{"formula": "HfSi2GeO8", "sg": "Cmm2", "case": "at 3 GPa", "xc": "DFT-PBEsol", "volume [Å³ per atom]": 9.3}
{"formula": "V2CN", "sg": "Amm2", "xc": "DFT-HSE06", "volume [Å³ per atom]": 9.3}
{"formula": "FeAg2Cu", "sg": "P4/mmm", "xc": "PET-OMat-S (machine-learned potential)", "energy of formation [eV per atom]": 0.26}
{"formula": "Ta2Nb3V", "sg": "R-3m", "xc": "TPSS", "remark": "doubtful: it includes the strain energy of another functional's geometry", "energy of mixing from TaV2 and TaNb2 in the Fd-3m structure [meV/atom]": 20.97}
{"formula": "Zn3Pb2Se3Te2", "sg": "R3m", "xc": "DFT-HSE06", "volume [Å³ per atom]": 31.2}
{"formula": "Na2CuGaF6", "sg": "C2/m", "case": "on the lattice of Ag2CuGaF6", "xc": "PBEsol+D3(BJ)", "remark": "without LO-TO splitting", "top optical phonon [cm⁻¹]": 537}
{"formula": "Sr2CuO4", "sg": "I4/mmm", "xc": "HISS", "calculated band gap [eV]": 0.00}
{"formula": "LiAg3TiSeS3", "sg": "R3m", "xc": "DFT-PBEsol", "remark": "doubtful: the cell and its end members may not have kept one structure", "energy of mixing from LiAg3TiSe4 and LiAg3TiS4 in the P-43m structure [meV/atom]": -0.626}
{"formula": "lanthanum cobaltite", "sg": "Imma", "experiment": "LaCoO3 (Pm-3m): volume 11.15 Å³/atom (diffraction)", "xc": "DFT-PBEsol", "volume [Å³ per atom]": 10.8}
{"formula": "AgAuSrBa", "sg": "F-43m", "xc": "MS-PBEl", "volume [Å³ per atom]": 31.5}
{"formula": "tellurium disulfide", "sg": "C2", "case": "(100) plane strained biaxially by +3.6%", "xc": "r2SCAN+D3(BJ)", "energy relative to the unstrained cell [meV/atom]": 10.66, "mean in-plane stress, positive in tension [GPa]": 1.778}
{"formula": "CuMoTi2", "sg": "P4/mmm", "xc": "DFT-PBEsol", "elastic constant C13 [GPa]": 105.0, "elastic constant C33 [GPa]": 229.9, "elastic constant C44 [GPa]": 36.96, "Drude plasma energy (mean over directions) [eV]": 4.725, "Drude plasma energy (in the basal plane) [eV]": 4.777, "resistivity times mean free path, ρλ (mean over directions) [10⁻¹⁶ Ω m²]": 8.525}
{"formula": "silicon", "sg": "Ia-3", "case": "at 4 GPa", "experiment": "Si (Fd-3m) at ambient pressure: transverse speed of sound 5.84 km/s (approximate); Si (Ia-3) at ambient pressure: Debye temperature 517 K (polycrystal, calorimetric, low-temperature heat capacity); Si (cubic, Fd-3m) at ambient pressure: longitudinal speed of sound 9 km/s", "xc": "DFT-r2SCAN", "longitudinal speed of sound in a polycrystal [km/s]": 9.030, "transverse speed of sound in a polycrystal [km/s]": 5.482, "elastic Debye temperature [K]": 693.0}
{"formula": "Ni2PdGe4", "sg": "R-3m", "case": "(0001) plane strained biaxially by +4.5%", "xc": "PET-OMat-S (machine-learned potential)", "lowest optical phonon at the zone centre (negative if imaginary) [cm⁻¹]": 54.87}
{"formula": "Zr3HfSc", "sg": "Cm", "case": "(001) plane strained biaxially by +0.8%", "xc": "PET-OMat-S (machine-learned potential)", "volume [Å³ per atom]": 23.3}
{"formula": "VS2", "sg": "Pa-3", "case": "on the lattice of MnS2", "xc": "TM", "largest spin moment on one atom [μB]": 2.343}
{"formula": "Au3AsSe4", "sg": "I-42m", "xc": "rev-vdW-DF2", "remark": "doubtful: it includes the strain energy of another functional's geometry", "energy of formation [eV per atom]": 0.13}
{"formula": "Ni3Cu", "sg": "R-3m", "xc": "MACE-MPA-0 (machine-learned potential)", "volume [Å³ per atom]": 11.2}
{"formula": "IrTi5", "sg": "P4/mmm", "xc": "DFT-PBEsol", "volume [Å³ per atom]": 15.9}
{"formula": "YNiGa2", "sg": "R-3m", "xc": "PET-OMat-S (machine-learned potential)", "remark": "without LO-TO splitting", "top optical phonon [cm⁻¹]": 238}
{"formula": "PtSe", "sg": "P42/mmc", "xc": "DFT-PBEsol", "volume [Å³ per atom]": 21.3}
{"formula": "GaAuZr2", "sg": "Cmmm", "xc": "DFT-HSE06", "remark": "without LO-TO splitting", "top optical phonon [cm⁻¹]": 233}
{"formula": "InSiS3", "sg": "C2/m", "xc": "rVV10", "lattice constant a [Å]": 11.85, "lattice constant b [Å]": 3.571, "lattice constant c [Å]": 10.88, "density [g/cm³]": 3.468, "mean distance to the nearest neighbour [Å]": 2.234, "β of the conventional cell [°]": 96.17}
{"formula": "Cd3ZnS4", "sg": "P3m1", "xc": "DFT-PBEsol", "volume [Å³ per atom]": 23.3}